Experimentally, unstrained Cu2ZnSnS4 (I-4) has a volume of 20.02 Å³/atom (293 K, diffraction). Calculations on Cu2ZnSnS4 (space group I-4) (-0.75% uniaxial strain along [001]) with PBEsol yield a mean atomic volume of 19 Å³/atom.
With PBE, we obtain for rhombohedral AlInSb2 (space group R3m, no. 160) a mean atomic volume of 33 Å³/atom.
Calculations on Cu3Ge (space group Pm-3m) with PET-OMat-S (machine-learned potential) yield a mean atomic volume of 13 Å³/atom.
With SevenNet-l3i5 (machine-learned potential), we obtain for orthorhombic GeHfO10W2 (space group Pmm2, no. 25) (under biaxial strain of -3% in the (001) plane) a mean atomic volume of 13 Å³/atom.